compound & symmetry & case & lab value & theory & remark & result \\
\hline
Mo1 S4 W1 & P-6m2 & - & Mo1 S4 W1 (alloy, P63/mmc): band gap = 1.4 eV (photoluminescence at ambient conditions) & DFT (LDA) & - & calculated largest energy gap near the Fermi level 0.858 eV; calculated HOMO-LUMO gap 0.858 eV \\
tetragonal CsHF2 & I4/mcm & point defect V_H^0, 32-atom supercell & - & DFT-PBEsol & - & calculated largest energy gap near the Fermi level 4.599 eV; calculated HOMO-LUMO gap 1.476 eV \\
GeSi2N4 & Cc & - & - & HSE06@PBE & - & calculated largest energy gap near the Fermi level 4.727 eV; calculated HOMO-LUMO gap 4.727 eV \\
Al1 In2 N3 & Imm2 & point defect H_i^0, 30-atom supercell & - & DFT-PBEsol & - & calculated largest energy gap near the Fermi level 0.492 eV; calculated HOMO-LUMO gap 0.000 eV \\
Zn2HfO4 & Fd-3m & Y substituting for Hf, 1 in 4 & - & hybrid DFT (HSE06) & - & calculated largest energy gap near the Fermi level 3.482 eV; calculated HOMO-LUMO gap 0.000 eV; total spin moment per cell 1 μ_B; maximum local spin moment 0.130 μ_B \\
Ge3 N8 Si3 & Pm & point defect S_N (site 3 of 8), 1 in every 16 substituted & - & PBE+D3 & - & calculated largest energy gap near the Fermi level 1.792 eV; calculated HOMO-LUMO gap 0.000 eV \\
La1 Na1 Nb1 O6 Sc1 & C2/m & - & - & DFT-PBEsol & - & calculated largest energy gap near the Fermi level 3.064 eV; calculated HOMO-LUMO gap 3.064 eV \\
Bi2 Te3 & R-3m & point defect Pb_Bi, 7.14% Pb-doped & undoped Bi2 Te3 (rhombohedral tetradymite, R-3m): band gap = 0.15 eV (spectroscopy) & PBE+D3(BJ) & - & calculated largest energy gap near the Fermi level 0.288 eV; calculated HOMO-LUMO gap 0.000 eV \\
Br1 H3 Li4 O3 & P2_1/m & - & - & PBE0 & - & calculated largest energy gap near the Fermi level 6.856 eV; calculated HOMO-LUMO gap 6.856 eV \\
Ge1 O4 Ti1 & C2/c & point defect Nb_Ti, 1 in every 4 substituted & - & DFT (r2SCAN) & - & calculated largest energy gap near the Fermi level 2.909 eV; calculated HOMO-LUMO gap 0.000 eV \\
AlBN2 & P3m1 & neutral Al vacancy, under -1% of biaxial strain in the (0001) plane, 36-atom cell & - & DFT-PBEsol & - & calculated largest energy gap near the Fermi level 3.192 eV; calculated HOMO-LUMO gap 0.017 eV \\
Ge2 S1 Se3 & C2 & - & - & hybrid DFT (HSE06) & - & calculated largest energy gap near the Fermi level 2.722 eV; calculated HOMO-LUMO gap 2.722 eV \\
MgZnO2 & R-3m & neutral Li interstitial, under +2.4% of biaxial strain in the (0001) plane ({111} on the underlying cubic axes), 28-atom cell & Mg0.5Zn0.5O (alloy): band gap = 4.5 eV (film) & PW91 & - & calculated largest energy gap near the Fermi level 2.442 eV; calculated HOMO-LUMO gap 0.000 eV \\
I2 Li4 Pb1 Se2 & P4/mmm & - & - & DFT-PBEsol & - & calculated largest energy gap near the Fermi level 0.775 eV; calculated HOMO-LUMO gap 0.775 eV \\
Al3 Be2 Ga1 O8 & Pm & - & - & DFT-PBEsol & - & calculated largest energy gap near the Fermi level 3.676 eV; calculated HOMO-LUMO gap 3.676 eV \\
rock-salt SrS & - & point defect V_Sr^0, 32-atom supercell & undoped SrS (Fm-3m): band gap = 4.1 eV (298 K) & DFT-PBE & doubtful: the moment doesn't fit the electron count, so bands are partly filled on this k-mesh & calculated largest energy gap near the Fermi level 2.692 eV; calculated HOMO-LUMO gap 0.000 eV \\